Calculated properties

With r2SCAN, we obtain for S(O) (next to 4 Eu) in europium hafnate pyrochlore (1 in 28) a mean density of states in a window of roughly ±0.4 eV centred on EF of 0.230 states/eV per atom, a spin polarization P close to the Fermi level of 96.43 %, a net spin magnetization integrated over the cell of 48 Bohr magnetons and a maximum spin magnetic moment on a single atom of 6.074 Bohr magnetons. With PET-MAD-S 1.6 (machine-learned potential), we obtain for MoWZr₃ (Cmcm) a formation enthalpy of 0.13 eV atom⁻¹. With HISS, we obtain for a neutral S vacancy (4-fold site) in a sheet of Sn2S3 (30-atom cell) a conduction band minimum below the vacuum level of 4.44 eV. Calculations on a (100)-oriented GePrRu surface (P4/nmm) (4.2 Å film) with BEEF-vdW yield a net magnetization of 0.65 Bohr magnetons per atom. Calculations on Al₇As₆InP₂ (R3m) with PBEsol yield a calculated largest Eg near the Fermi energy of 1.272 eV and a calculated energy separation between the highest filled and lowest empty states of 1.272 eV. With PBEsol, we obtain for In(Mg) (site 1 of 3) in Ga₆Mg₅Zn (Immm) (1 in 15) a substitution energy E_sub of 0.42 eV. Calculations on BaFeO₆Te (P312) with SCAN+rVV10 yield a maximum spin magnetic moment on a single atom of 1.719 Bohr magnetons. With PBEsol, we obtain for AuRbS₂ (P4/mbm) (remark: without LO-TO splitting) a highest optical phonon frequency at Γ of 329 cm⁻¹. Calculations on AgCuP₂Se₂ (Pmc2₁) with PBEsol yield an atomic volume of 20.5 Å³ per atom. With HSE06, we obtain for MgO₅SiV (Cc) a calculated energy separation between the highest filled and lowest empty states of 2.950 eV and a maximum spin magnetic moment on a single atom of 0.809 Bohr magnetons. Calculations on Va(Ta)⁰ in C₄NbTaTi₂ (R3̄m) (32-atom cell, from the pure elements) with PBEsol yield an energy of formation of 6.90 eV. Calculations on a (110)-oriented C₂Nb₂Ti surface (C2/c) (8.9 Å film) with r2SCAN yield a WF of 3.54 eV. Calculations on Ca₃Sr₄ (I4/mmm) with v2-sregTM yield a mean density of states in a window of roughly ±0.2 eV centred on EF of 1.555 states/eV per atom. Calculations on PbRu2O6 (P-31m) with MACE-MPA-0 (machine-learned potential) yield a G_VRH of 30.39 GPa, a Young's modulus E in the Hill approximation of 79.29 GPa, a C11 of 153.6 GPa, a C12 of 80.56 GPa, a C13 of 32.87 GPa and a C33 of 73.87 GPa. With PBEsol, we obtain for Te(As) (next to 3 Al and 1 In) in Al₃As₂In₅Sb₆ (Pm) (1 in 4) (remark: doubtful) a substitution energy E_sub of 0.33 eV. With HSE06, we obtain for a neutral C vacancy in Fe3C (P6322) (24-atom cell) a mean density of states in a window of roughly ±0.4 eV centred on EF of 0.355 states/eV per atom, a spin polarization P close to the Fermi level of -45.99 %, a net spin magnetization integrated over the cell of 50.07 Bohr magnetons and a maximum spin magnetic moment on a single atom of 3.104 Bohr magnetons. Calculations on a (0001)-oriented hexagonal lanthanum(III) bromide surface (P6₃/m) (6.7 Å film) with sX-LDA yield a calculated electronic band gap of 3.97 eV. In the lab, bulk LaBr3 (P63/m) shows an optical gap of 5.4 eV (10 K, synchrotron luminescence excitation spectra). With BEEF-vdW, we obtain for a (100)-oriented Ni₄Pt₇ surface (P1̄) (13.6 Å film) a WF of 5.48 eV. With r2SCAN, we obtain for K₂PtSb₂ (Cmcm) (remark: doubtful) a harmonic mean of the directional hole effective masses of 1.409 mₑ. Calculations on In(W) in a sheet of MoSSe₃W (1 in 6) with r2SCAN+rVV10 yield a substitution energy E_sub of 3.91 eV. With PBEsol, we obtain for a (110)-oriented nickel surface (3.7 Å film) a surface energy per unit area of 2.67 J m-2. Experiment gives Ni (Fm-3m) a mean surface energy of 1.81 J/m² (solid at melting point). With HSE06, we obtain for Va(Sb)⁰ in AlGa₂InSb₄ (I4̄2m) (32-atom cell, from the pure elements) (remark: doubtful: it includes the strain energy of another functional's geometry) an energy of formation of 3.13 eV. With sX-LDA, we obtain for CdS₃TeZn₃ (Cm) a calculated largest Eg near the Fermi energy of 0.826 eV and a calculated energy separation between the highest filled and lowest empty states of 0.826 eV. Calculations on a (0001)-oriented magnesium boron nitride surface (P6₃/m) (8.9 Å film) with HSE06 yield an ionization energy of 5.52 eV. With HSE06, we obtain for Br₆CsKU (F4̄3m) a net magnetization of 0.22 Bohr magnetons per atom. Calculations on PdZn₅ (Amm2) with vdW-DF3-opt1 (remark: doubtful: it includes the strain energy of another functional's geometry) yield a formation enthalpy of -0.21 eV atom⁻¹. Calculations on Zr(Cu) in CCuNS (P6₃mc) (1 in 8) with HSE06 yield a calculated largest Eg near the Fermi energy of 1.369 eV, a calculated energy separation between the highest filled and lowest empty states of 1.054 eV, a net spin magnetization integrated over the cell of 3 Bohr magnetons and a maximum spin magnetic moment on a single atom of 1.290 Bohr magnetons. Measurements on undoped CCuNS (P63mc) find a band gap of 3.6 eV. With TM, we obtain for Rbᵢ⁰ in H₅PtRb₃ (P4/mbm) (36-atom cell, from the pure elements) (remark: doubtful: it includes the strain energy of another functional's geometry) an energy of formation of 1.43 eV. Calculations on the (11-20) surface of VNiGa (P63/mmc) (6.2 Å film) with PBEsol yield a WF of 5.05 eV. Calculations on BGaLa₃ (C2/m) with TM (remark: doubtful: it includes the strain energy of another functional's geometry) yield a formation enthalpy of -0.16 eV atom⁻¹. Calculations on a thin (0001)-oriented layer of Al₄Ir₂Mn (about 13 Å thick (on the ordered crystal's own axes), with Sn for the outermost Al) with LDA yield a WF of 4.62 eV. Calculations on Ca₂PdPt₈Sr (C2/m) with r2SCAN yield a mean density of states in a window of roughly ±0.4 eV centred on EF of 0.571 states/eV per atom.